First-principles data

Task: estimate the DFT (LDA) result for CdCuPF (space group P-6m2).
Answer: heat of formation -0.67 eV per atom

Task: estimate the DFT (PBEsol) result for Zr2NbCN2 (space group Cm) (Cm order with 56% unlike pairs).
Answer: heat of formation -1.05 eV per atom

Q: What does DFT (PBEsol) give for Cu5CdO6 (space group Cm)?
A: The heat of formation is -0.53 eV per atom.

Q: What does SCAN give for platinum monobismuthide (PtBi) (space group Pm-3m)?
A: The heat of formation is 0.08 eV per atom.

Q: What does DFT (LDA) give for TaZrS4 (space group P-6m2)?
A: The heat of formation is -1.44 eV per atom.

Task: estimate the PET-MAD-S 1.6 (machine-learned potential) result for TiMoSi4 (space group P21/m).
Answer: heat of formation -0.36 eV per atom

Q: What does DFT (r2SCAN) give for WMoO5 (space group C2/m) (C2/m order with 86% unlike pairs) (remark: doubtful: it includes the strain energy of another functional's geometry)?
A: The heat of formation is -2.18 eV per atom.

Task: estimate the PBE+D3 result for In2AlSb2As (space group P3m1).
Answer: heat of formation -0.17 eV per atom

Task: estimate the DFT (r2SCAN) result for SnWTe4 (space group P-6m2) (remark: doubtful: it includes the strain energy of another functional's geometry).
Answer: heat of formation 0.05 eV per atom

Q: What does LAK give for SrGa2H2 (space group P-3m1) (remark: doubtful: it includes the strain energy of another functional's geometry)?
A: The heat of formation is -0.49 eV per atom.

Q: What does DFT (PBE) give for TaWCN (space group Pmn21) (remark: doubtful: it includes the strain energy of another functional's geometry)?
A: The heat of formation is -0.59 eV per atom.

Task: estimate the DFT (LDA) result for TiZr2SiO8 (space group I-4) (remark: doubtful: it includes the strain energy of another functional's geometry).
Answer: heat of formation -3.68 eV per atom

Task: estimate the PET-OMat-S (machine-learned potential) result for CePdAs (space group P63/mmc).
Answer: heat of formation -1.12 eV per atom

Q: What does MACE-MPA-0 (machine-learned potential) give for RuIr2NbO8 (space group Cmm2)?
A: The heat of formation is -1.41 eV per atom.

Task: estimate the DFT (PBE) result for hexagonal InFeO3.
Answer: heat of formation -1.35 eV per atom

Task: estimate the DFT (PBEsol) result for γ-silicon nitride.
Answer: heat of formation -1.19 eV per atom
Experiment gives Si3N4 (Fd-3m) a formation enthalpy of -776 kJ/mol, or -1.149 eV/atom (powder, oxide melt drop solution calorimetry).

Q: What does DFT (PBE) give for YSmCuO4 (space group I4mm)?
A: The heat of formation is -2.55 eV per atom.

Q: What does DFT (PBE) give for PdCdP4 (space group Pc) (remark: doubtful: it includes the strain energy of another functional's geometry)?
A: The heat of formation is -0.14 eV per atom.

Task: estimate the r2SCAN+rVV10 result for Na2TaNbO6 (space group R-3).
Answer: heat of formation -2.85 eV per atom

Q: What does DFT (PBEsol) give for Sr2PbTiO6 (space group P4/mmm)?
A: The heat of formation is -2.45 eV per atom.

Task: estimate the rev-vdW-DF2 result for Ge2BiSbS5 (space group R3m).
Answer: heat of formation -0.35 eV per atom

Q: What does DFT (PBE) give for TiVO4 (space group Cmmm) (remark: doubtful: it includes the strain energy of another functional's geometry)?
A: The heat of formation is -2.71 eV per atom.

Task: estimate the DFT (r2SCAN) result for In2AlGaP2As2 (space group Fmm2) (remark: doubtful: it includes the strain energy of another functional's geometry).
Answer: heat of formation -0.46 eV per atom

Q: What does DFT (r2SCAN) give for BiO2 (space group P42/mnm) (started as Imma)?
A: The heat of formation is -1.04 eV per atom.